Ga3AlN4 in Pmc21 by PET-OMAD-S (machine-learned potential) -> mean atomic volume 11 Å^3/atom
TaNb$_2$CN$_2$ in P3m1, trigonal by LDA -> calculated electronic band gap 0.0 eV
PtCu$_4$Al$_2$ in R3m, rhombohedral by PBE -> density of electronic states g(E) within roughly 0.2 eV on either side of the Fermi level 0.333 states/eV per atom
ordered Cs$_{0.5}$K$_{0.5}$Cl$_{0.5}$I$_{0.5}$ in R3m, rhombohedral by WC -> directional harmonic mean hole mass ⟨1/m$_h$*⟩⁻¹ 1.657 mₑ
GeSi$_2$C$_2$ in R3m, rhombohedral by optB88-vdW -> density of electronic states g(E) within roughly 0.2 eV on either side of the Fermi level 0.226 states/eV per atom
Ca$_2$HfSnO$_6$ in Amm2, orthorhombic by SevenNet-0 (machine-learned potential) -> mean atomic volume 14 Å^3/atom
SrFe$_2$HfO$_6$ in R3, rhombohedral, biaxially strained by +3% in the (0001) plane by mBJ -> total magnetic moment per atom 0.0 μB/atom
RbInCu$_2$O$_4$ in Amm2, orthorhombic by PBE+D3 -> density of electronic states g(E) within roughly 0.2 eV on either side of the Fermi level 0.358 states/eV per atom
ordered Sn$_{0.5}$Si$_{0.5}$ in Pmma, orthorhombic, biaxially strained by -3% in the (010) plane by PBEsol -> mean atomic volume 26 Å^3/atom
YI$_3$ (yttrium triiodide), nanosheet by PBE -> average nearest-neighbor distance ⟨d$_{NN}$⟩ 3.043 Å, separation of the outermost nuclei along the surface normal 3.535 Å, a-axis length 7.699 Å, avg. NN distance at the Y site (6 neighbors) 3.043 Å
ordered HgSnSe$_{0.5}$Te$_{1.5}$ in P4/mmm, tetragonal by PBE -> volumetric mass density 7.703 g cm⁻³, average nearest-neighbor distance ⟨d$_{NN}$⟩ 3.055 Å, a-axis length 4.345 Å, c lattice constant 12.56 Å, avg. NN distance at the Hg site (6 neighbors) 3.097 Å
La$_5$Ge$_3$ in P6$_3$/mcm, hexagonal by PBE -> density of electronic states g(E) within roughly 0.4 eV on either side of the Fermi level 0.980 states/eV per atom
MnRuP$_2$ in P2$_1$/m, monoclinic by rev-vdW-DF2 -> density of electronic states g(E) within roughly 0.2 eV on either side of the Fermi level 0.590 states/eV per atom
ordered In$_{0.5}$Ga$_{0.5}$N in R-3m, rhombohedral by rev-vdW-DF2 -> mean atomic volume 11 Å^3/atom
InFeTiO$_4$ in Imma, orthorhombic by PBE+U -> total magnetic moment per atom 0.0 μB/atom
BaSrZr2O6 in Pmm2, +1.5% biaxial strain in the (001) plane, other dimensions held by LAK -> average electron effective mass 0.58 mₑ
InAuO in Pma2 by PBE+U -> density of electronic states g(E) within roughly 0.4 eV on either side of the Fermi level 0.174 states/eV per atom
carobbiite (potassium fluoride), +2% [001] uniaxial strain, lateral dimensions fixed by PBE+D3(BJ) -> ε$_s$ 6; vs measured: unstrained KF (Fm-3m): static permittivity = 5.5 (table mostly at 300 K)
GeSSe, sheet, +1.5% biaxial strain in its plane by HSE06 (remark: doubtful) -> VBM depth below vacuum 6.7 eV
YSc$_5$N$_6$ in Pmmm, orthorhombic, biaxially strained by -3% in the (001) plane, cell otherwise fixed by MACE-MPA-0 (machine-learned potential) -> E(ε) − E(0) 33.66 meV per atom, half-trace of the in-plane stress tensor (compression negative) -16.07 GPa
wurtzite lithium chloride, biaxially strained by -1.6% in the (0001) plane by GW (G0W0 from LDA) -> calculated minimum vertical band gap 8.974 eV; vs measured: unstrained LiCl (NaCl structure, Fm-3m): band gap = 9.4 eV
MgNi$_4$S$_8$ in R-3m, rhombohedral by LDA (remark: doubtful) -> density of electronic states g(E) within roughly 0.4 eV on either side of the Fermi level 0.506 states/eV per atom
NaMnCu2F7 in C2/c by PBE+U -> total magnetic moment per atom 0.0 μB/atom
γ-TiCu in P4/nmm, +1.5% biaxial strain in the (110) plane, other dimensions held by EAM (force field) -> E(ε) − E(0) 5.119 meV per atom, half-trace of the in-plane stress tensor (compression negative) 3.530 GPa
LaOF (lanthanum oxide fluoride) in F-43m, cubic by PBE -> mean atomic volume 16 Å^3/atom; vs measured: LaOF (R-3m): volume = 15.96 Å³/atom (diffraction)
Zr$_2$Nb$_3$C$_2$N$_3$ in Cm, monoclinic by r²SCAN (remark: doubtful) -> density of states at the Fermi level 0.321 states/eV per atom
MgCdSe2 in R3m, +0.5% biaxial strain in the (10-10) plane by PBEsol -> E(ε) − E(0) 0.273 meV per atom, half-trace of the in-plane stress tensor (compression negative) 0.332 GPa
SbBP$_2$ in P3m1, trigonal by rev-vdW-DF2 -> volumetric mass density 4.038 g cm⁻³, average nearest-neighbor distance ⟨d$_{NN}$⟩ 2.208 Å, a-axis length 3.367 Å, c lattice constant 24.43 Å, mean radius of the first coordination shell around the phosphorus site 2.186 Å
B1 gallium mononitride by PBE -> calculated electronic band gap 0.4 eV; vs measured: GaN (cubic): band gap = 3.28 eV (direct, extrapolated to 0 K)
InAl$_5$Sb$_6$ in P3m1, trigonal by RPBE -> calculated electronic band gap 0.6 eV
VSTe in P-3m1, trigonal by r2SCAN+rVV10 -> density of electronic states g(E) within roughly 0.2 eV on either side of the Fermi level 0.248 states/eV per atom, spin polarization P close to the Fermi level -25.55 %, maximum spin magnetic moment on a single atom 0.930 μB
ordered W$_{0.5}$Mo$_{0.5}$SSe in P3m1, trigonal by GFN1-xTB (tight binding) -> calculated electronic band gap 1.1 eV; vs measured: W0.5Mo0.5SSe (alloy, P63/mmc): optical gap = 1.74 eV (nanostructure, UV-Vis absorbance)